Calculated properties

crystal; system; theory; modulus of rigidity (Hill average) [GPa]; VRH-averaged elastic modulus E [GPa]; elastic stiffness c11 [GPa]; elastic stiffness c12 [GPa]; elastic stiffness c44 [GPa]; measured
cubic perovskite BZO; started as Amm2; PBEsol; 98.98; 246.9; 322.6; 83.19; 87.15; shear modulus 103 GPa, Young's modulus 240.5 GPa (polycrystal, 96% dense, 298 K)